First-principles data

## fluorite-type nickel disilicide, +2% uniaxial strain along [111]
GFN1-xTB (tight binding) results
mean atomic volume: 15 Å³ per atom
measured: unstrained NiSi2 (Fm-3m): volume = 13.17 Å³/atom (diffraction)

## Mg2Zn3O5 (Imm2), -1% uniaxial strain along [100]
rigid-ion Morse (force field) results
mean atomic volume: 12 Å³ per atom

## PdAuSn8 (#21), -1.5% biaxial strain in the (100) plane
PET-OMAD-S (machine-learned potential) results
mean atomic volume: 24 Å³ per atom

## CuAu-ordered Ga2SbAs, +2.25% biaxial strain in the (100) plane
PET-OMAD-S+D3(BJ) (machine-learned potential) results
mean atomic volume: 25 Å³ per atom

## PbBi (#221)
SevenNet-0 (machine-learned potential) results
mean atomic volume: 32 Å³ per atom

## YScSi2O7 (#5)
MACE-MPA-0 (machine-learned potential) results
mean atomic volume: 13 Å³ per atom

## Y3InN4 (R-3m), -2.4% uniaxial strain along [0001]
SevenNet-l3i5 (machine-learned potential) results
mean atomic volume: 14 Å³ per atom

## platinum disulphide (PtS2) (#164), +1.6% uniaxial strain along [1-100]
PBE+D3(BJ) results
mean atomic volume: 17 Å³ per atom
measured: unstrained PtS2 (P-3m1): volume = 18.26 Å³/atom (diffraction)